Simulation summary

When Zn5S2SeTe2 (R3m) is calculated with AK13, the calculated smallest direct gap is 1.648 eV.

We ran hybrid DFT (HSE06) on Ti4CoIrAl4 (P-1) and found that its calculated energy band gap is 0.00 eV.

We ran DFT-PBEsol on trigonal Ni₉In₂Sb (P-3m1) and found that its N(E) within ~0.4 eV of E_F is 1.062 states/eV per atom, its spin polarisation near the Fermi level is -4.36 %, its Voigt–Reuss–Hill shear modulus is 77.31 GPa, its Hill-averaged Young's modulus is 203.6 GPa, its highest Γ-point phonon frequency of the simulation cell is 266.9 cm^-1 and its largest atomic spin magnetic moment is 0.042 μ_B.

We ran DFT-PBEsol on tetragonal BeCl₂ (beryllium dichloride) (I-42d) and found that its atomic volume is 20.5 Å3/atom. As measured, BeCl2 (Ibam) has a volume of 22.58 Å³/atom (diffraction).

When tetragonal Sc₂MnAgC (P4/mmm) is calculated with PBEsol+DMFT, the calculated energy band gap is 0.00 eV.

When hexagonal BaLaZn₄ (P6/mmm) is calculated with HSE12, the atomic volume is 26.4 Å3/atom.

When trigonal MgSnSeO₆ (P312) is calculated with SevenNet-l3i5 (machine-learned potential), the bulk modulus B is 111 GPa.

We ran DFT (LDA) on orthorhombic TaW₅ (Cmmm) and found that its N(E) within ~0.2 eV of E_F is 0.383 states/eV per atom.

We ran DFT (r2SCAN) on zeta-diniobium pentoxide and found that its atomic volume is 12.1 Å3/atom. Experimentally, it has a volume of 11.91 Å³/atom (diffraction).

We ran DFT-PBEsol on rhombohedral Zn₂CdTeO₆ (R3) and found that its calculated energy band gap is 0.97 eV.

We ran PET-OMAD-S (machine-learned potential) on tetragonal Sc₄AlN₅ (I4/m) and found that its lowest Γ-point phonon frequency excluding acoustic modes (imaginary reported as negative) is 108.3 cm^-1.

When monoclinic Sr₂Mg₂Ag₄Al₃In (Cm) is calculated with DFT (r2SCAN), the average nearest-neighbor distance around In (CN = 10) is 3.103 Å and the average nearest-neighbor distance around Al (CN = 10) is 3.029 Å.

We ran DFT-PBEsol on cubic Gd₃ScN (Pm-3m) and found that its N(E) within ~0.2 eV of E_F is 1.213 states/eV per atom, its spin polarisation near the Fermi level is -21.19 %, its Voigt–Reuss–Hill shear modulus is 39.85 GPa, its Hill-averaged Young's modulus is 100.8 GPa, its elastic stiffness c11 is 118.1 GPa and its elastic stiffness c12 is 48.24 GPa.

When hexagonal Nb₄C₂SiSn (P-6m2) is calculated with MS2, the N(E) within ~0.2 eV of E_F is 0.482 states/eV per atom.

We ran SevenNet-l3i5 (machine-learned potential) on tetragonal LaSc₄ (I4/mmm) (uniaxial strain ε = -1.2% along [001]) (remark: without LO-TO splitting) and found that its highest phonon wavenumber at q = 0 (without LO–TO splitting) is 180 cm^-1.

We ran DFT-PBEsol on monoclinic MgCd₂Zn₃Te₆ (Cm) and found that its atomic volume is 30.8 Å3/atom.

We ran DFT (r2SCAN) on monoclinic YLuSbTe (C2/m) and found that its atomic volume is 28.7 Å3/atom.

We ran DFT-PBEsol on monoclinic PbGe₂Te₃ (Cm) (+2% equibiaxial strain in (001), other strain components zero) (remark: without LO-TO splitting) and found that its highest phonon wavenumber at q = 0 (without LO–TO splitting) is 137 cm^-1.

When hexagonal Ti₂InP (P6₃/mmc) is calculated with DFT (r2SCAN), the mass density is 5.536 g/cm3, the mean NN distance is 2.537 Å, the lattice parameter a is 3.411 Å, the length of lattice vector c is 14.38 Å and the mean bond length between the P site and its 6 nearest neighbours is 2.388 Å.

We ran HISS+SOC on wurtzite CdS (P63mc) (-1.5% uniaxial strain along [1-100]) and found that its atomic volume is 24.9 Å3/atom. Experimentally, unstrained CdS (P63mc) has a volume of 25.12 Å³/atom (diffraction).

When ThSiSe (I4/mmm) (+4.5% shear strain between [110] and [001]) is calculated with PET-MAD-S 1.6 (machine-learned potential), the total energy per atom referenced to zero strain is 9.806 meV atom⁻¹ and the shear stress is 2.919 GPa.

When tetragonal MgCdSi₂As₄ (I-4) is calculated with mBEEF, the formation energy per atom is -0.31 eV per atom.

We ran PET-OMat-S (machine-learned potential) on ScAgS2 (P3m1) and found that its lowest Γ-point phonon frequency excluding acoustic modes (imaginary reported as negative) is 45.53 cm^-1.

When hexagonal molybdenum monophosphide (+1.5% shear deformation between [11-20] and [1-100]) is calculated with r²SCAN+D3(BJ)-ATM, the N(E) within ~0.2 eV of E_F is 0.369 states/eV per atom, the average electron speed at the Fermi level is 6.438 10⁵ m/s, the free-carrier plasma energy averaged over all directions is 5.537 eV, the direction-averaged ρλ is 11.40 10⁻¹⁶ Ω m², the total energy per atom referenced to zero strain is 1.222 meV atom⁻¹ and the shear stress is 1.814 GPa.

When delta′-dititanium nitride is calculated with PET-OMat-S (machine-learned potential) (remark: without LO-TO splitting), the highest phonon wavenumber at q = 0 (without LO–TO splitting) is 615 cm^-1.

When tetragonal Au₂AgAl (P4/mmm) is calculated with DFT (r2SCAN), the formation energy per atom is -0.25 eV per atom.

We ran rev-vdW-DF2 on rhombohedral GaAlB₂N₄ (R3m) (+1% equibiaxial strain in (0001), other strain components zero) and found that its calculated smallest direct gap is 3.610 eV.

We ran PET-MAD-S 1.6 (machine-learned potential) on monoclinic Fr₂CsI₃Cl₆ (C2/m) and found that its Voigt–Reuss–Hill shear modulus is 9.17 GPa, its Hill-averaged Young's modulus is 23.43 GPa, its highest Γ-point phonon frequency of the simulation cell is 257.5 cm^-1, its mixing energy relative to FrICl₂ and CsICl₂ in the R-3m structure is -2.291 meV atom⁻¹, its VRH Poisson's ratio is 0.277 and its polycrystalline P-wave velocity is 2.547 km/s.

When Sr2MnHgO2Se2 (Cm) is calculated with DFT-PBEsol, the calculated energy band gap is 0.43 eV.

When monoclinic Ca₄Pd₄ZnHg (C2/m) is calculated with optB86b-vdW (remark: doubtful: it includes the strain energy of another functional's geometry), the formation energy per atom is -0.69 eV per atom.

When monoclinic Ca₂VAsO₇ (Cm) (uniaxial strain ε = +0.5% along [100]) is calculated with mBEEF, the atomic volume is 15.1 Å3/atom.

When cubic LaAl₃ (lanthanum trialuminide) (Pm-3m) is calculated with HISS, the atomic volume is 21.7 Å3/atom.